First-principles data

Calculations on Nb2O5 (space group C2/m) (+3.38% shear strain between [100] and [010]) with DD-r²SCANH yield a calculated E_g of 5.09 eV. As measured, Nb2O5 (phase not stated) has a band gap of 3.4 eV (n-type).
Calculations on tetragonal PbSiN2 (space group I-42d, tetragonal) with HSE yield an atomic volume of 13.5 A^3/atom.
With HSE, we obtain for rhombohedral MgCdSTe (space group R3m, rhombohedral) a calculated E_g^dir of 1.214 eV.
With AM05, we obtain for monoclinic ScGaAl2N4 (space group Cm, monoclinic) (remark: doubtful: it includes the strain energy of another functional's geometry) a total energy minus that of the Pm configuration in which 46% of pairs are unlike of -2.169 meV/atom.
With HLE17, we obtain for tetragonal CaIn2Bi (space group P4/mmm, tetragonal) (remark: doubtful) an avg. Fermi velocity v_F of 7.181 10⁵ m/s.
Calculations on triclinic Sc2InAl2N5 (space group P-1, triclinic) (lattice fixed to that of Sc2InGa2N5) with GGA-PBEsol yield a calculated E_g of 1.72 eV.
Calculations on rhombohedral Ba2SrRuSe6 (space group R-3, rhombohedral) with sX-LDA yield a calculated E_g of 0.00 eV.
Calculations on cubic GdAu2Pb (space group Fm-3m, cubic) with r²SCAN yield a ΔE_f of -0.62 eV atom⁻¹.
With SevenNet-0 (machine-learned potential), we obtain for NbSn3S5Se3 (space group Cm) (remark: without LO-TO splitting) a highest optical phonon frequency at Γ of 291 cm⁻¹.
Calculations on Ru5RhPt2 (space group P3m1) (+2.25% uniaxial strain along [11-20]) with r²SCAN yield a mean density of states in a window of roughly ±0.2 eV centred on E_F of 1.009 states/eV per atom, an elastic strain energy of 8.173 meV/atom and a uniaxial normal stress (compression negative) of 8.132 GPa.
Calculations on scheelite-type CaMoO4 (space group I41/a) (-0.8% biaxial strain in the (100) plane) with r²SCAN yield an atomic volume of 12.9 A^3/atom. As measured, unstrained CaMoO4 (I41/a) has a volume of 12.98 Å³/atom (diffraction).
Calculations on tetragonal AgH4WNSe4 (space group I-4, tetragonal) with mBJ yield a threshold energy for strong absorption (10 per micrometer) of 1.857 eV, a reflectance at 589 nm of 32.45 %, a n(589 nm) of 2.970, a 589 nm extinction coefficient of 1.351, a n(193 nm) of 1.697 and a 193 nm extinction coefficient of 1.096.
Calculations on monoclinic Hf3S5Se (space group Cm, monoclinic) ([010], [100] shear strain component = +0.75%) with PBEsol0 yield a calculated E_g of 2.25 eV. Experiment gives unstrained Hf3S5Se (alloy, P-3m1) a band gap of 1.73 eV (300 K, optical absorption edge).
Calculations on trigonal Ga3AlPAs3 (space group P3m1, trigonal) (-1% (10-10) biaxial strain) with r²SCAN yield a hole eff. mass (directional harmonic avg.) of 0.220 m₀, an elastic strain energy of 2.560 meV/atom and an avg. in-plane stress (+ = tension) of -1.753 GPa.
With r²SCAN, we obtain for tetragonal GaBi (space group I4/m, tetragonal) (under 3 GPa) a dilatation ΔV/V of -5.431 %.
Calculations on tetragonal Ti3RuCoCu (space group I4/mmm, tetragonal) (I4/mmm configuration, 100% heteroatomic pairs) with MS-PBEl (remark: doubtful: it includes the strain energy of another functional's geometry) yield a relative energy vs. P4mm ordering of -21.04 meV/atom.
Calculations on Ba2Ag2TiSe4S (space group Cm) with GGA-PBEsol yield a ρ of 6.068 g/cc, a mean nearest-neighbour distance of 2.682 Å, an a of 13.05 Å, a b of 3.992 Å, a c of 10.67 Å and an interaxial angle β in the conventional cell of 119.3 degrees.
With LDA, we obtain for tetragonal Cr3Ni2 (space group P4/mmm, tetragonal) (remark: doubtful: it relaxed to a cell whose proportions differ from the given one's by over 8%) a mean density of states in a window of roughly ±0.2 eV centred on E_F of 1.350 states/eV per atom, a spin polarization around the Fermi energy of -0.51 %, a stiffness matrix element C11 of 287.4 GPa, a stiffness matrix element C12 of 320.6 GPa, a stiffness matrix element C13 of 182.1 GPa and a stiffness matrix element C33 of 427.9 GPa.
Calculations on orthorhombic Nb5Ir7 (space group Pmm2, orthorhombic) (+1.2% (001) biaxial strain) with GGA-PBEsol yield a mean density of states in a window of roughly ±0.4 eV centred on E_F of 0.828 states/eV per atom, an elastic strain energy of 6.912 meV/atom and an avg. in-plane stress (+ = tension) of 6.004 GPa.
With LDA, we obtain for MnTe2 (space group Cmce) a ΔE_f of -0.11 eV atom⁻¹. Experiment gives MnTe2 (cubic, Pa-3) a formation enthalpy of -123.4 kJ/mol (298 K).
With r²SCAN+D3(BJ), we obtain for trigonal SnPt4S7Se3 (space group P3m1, trigonal) (under 1.5 GPa) a dilatation ΔV/V of -4.245 %.
Calculations on Cd4GeSiO8 (space group P2/m) (+1.6% biaxial strain in the (010) plane) with HSE yield a maximum distance from Si to its first-shell neighbors of 1.906 Å.
Calculations on orthorhombic Ca2MnSe3 (space group Cmcm, orthorhombic) (moments aligned ferromagnetically) with r²SCAN yield an a of 4.080 Å, a b of 13.39 Å, a c of 11.35 Å, a ρ of 3.985 g/cc and a mean nearest-neighbour distance of 2.665 Å.
Calculations on tetragonal MgAg2SnSe4 (space group I-42m, tetragonal) ((110) plane strained biaxially by +1.5%, remaining dimensions unchanged) with HSE yield a calculated E_g^dir of 1.026 eV, an elastic strain energy of 3.908 meV/atom and an avg. in-plane stress (+ = tension) of 1.484 GPa.